Cs2Sb [Pnma], on the r2SCAN+rVV10 structure by PBE0 => theoretical band gap E_g 1.50 eV
Cs2CdGe3S8 [P212121] by PBE0 => theoretical band gap E_g 4.31 eV; vs experimental value: band gap 3.38 eV (orthorhombic)
yttrium manganite [P63cm] by rVV10 => theoretical band gap E_g 0.58 eV; vs experimental value: optical gap 1.35 eV (powder, absorption edge)
KSb [P21/c], structure relaxed with r2SCAN+rVV10 by evGW0 => theoretical band gap E_g 1.69 eV; vs experimental value: band gap 0.9 eV
KSi2P3 [C2/c], single point on the r2SCAN geometry by HSE06 with spin-orbit coupling => theoretical band gap E_g 1.68 eV
orthorhombic lanthanum scandate [Pnma], single point on the r2SCAN geometry by G₀W₀@r2SCAN => theoretical band gap E_g 6.98 eV; vs experimental value: band gap 6.0 eV (onset of optical conductivity)
KSb5S8 [Pc] by r2SCANh => theoretical band gap E_g 2.39 eV; vs experimental value: optical gap 1.82 eV (crystalline)
alpha-K2Hg3Sn2S8, structure relaxed with r2SCAN+rVV10 by HISS => theoretical band gap E_g 2.55 eV; vs experimental value: band gap 2.4 eV (α, orthorhombic)
cubic cesium lead chloride [Pm-3m], structure relaxed with r2SCAN+rVV10 by r2SCAN0 => theoretical band gap E_g 3.55 eV
alpha-dibismuth trimolybdenum dodecaoxide by DFT-PBEsol => theoretical band gap E_g 2.44 eV; vs experimental value: band gap 2.88 eV
zirconium nickel tin half-Heusler by PBE0 => theoretical band gap E_g 1.20 eV; vs experimental value: band gap 0.46 eV (activation of high-temperature resistivity)
wolframite indium tantalate by revTPSS => theoretical band gap E_g 3.77 eV